DFT results

[PET-OMAD-S+D3(BJ) (machine-learned potential)] rhombohedral ordered Mg0.5Cd0.5SnO3 in R3, +4.5% axial strain in the [0001] direction: volume = 12.2 Å³/atom
[optB86b-vdW] rhombohedral Zr3W3Bi2 in R32: density of states within about 0.2 eV of the Fermi level = 0.495 states/eV per atom
[PBE] TaNbCN in P3m1, at 7.5 GPa: density of states within about 0.2 eV of the Fermi level = 0.388 states/eV per atom, mean Fermi velocity = 4.638 10⁵ m/s
[LDA] hexagonal boron nitride in P-6m2: bulk modulus = 150 GPa [experiment: BN (zinc blende, F-43m): bulk modulus 400 GPa (300 K)]
[PBEsol] orthorhombic Cr3Ge in Cmmm: density = 7.886 g/cm³, mean distance to the nearest neighbour = 2.409 Å, lattice constant a = 2.948 Å, lattice constant b = 4.218 Å, lattice constant c = 7.743 Å, shortest distance from Cr to another atom = 2.385 Å [experiment: Cr3Ge (cubic, Pm-3n): density 7.28 g/cm³]
[PBE] L12 MnZn3 in Pm-3m (remark: not the ground state): magnetic moment = 0.65 μB/atom
[r²SCAN0] trigonal CaMg2Bi2 in P-3m1, -0.5% axial strain in the [1-100] direction: computed band gap = 2.00 eV
[GW (G₀W₀@PBEsol)] tetragonal ordered Sc0.5Al0.5N in P4/mmm, ε_biax = -0.8% in the (110) plane: computed band gap = 1.76 eV
[SevenNet-0 (machine-learned potential)] rhombohedral ordered ZnS0.5Se0.5 in R-3m: formation energy = -0.45 eV/atom
[rev-vdW-DF2] CdI2-type cobalt bromide, spin-unpolarized: energy relative to the ferromagnetic start = 203.6 meV per Co atom
[PBE] Cu2ZnSnSe4 in Fmm2: volume = 24.0 Å³/atom [experiment: Cu2ZnSnSe4 (I-42m): volume 22.93 Å³/atom (diffraction)]
[PBEsol] A15 Nb3Al in Pm-3n, -1% biaxial strain in the (001) plane: density of states within about 0.2 eV of the Fermi level = 1.346 states/eV per atom, energy relative to the unstrained cell = 1.151 meV/atom, mean in-plane stress, positive in tension = -2.281 GPa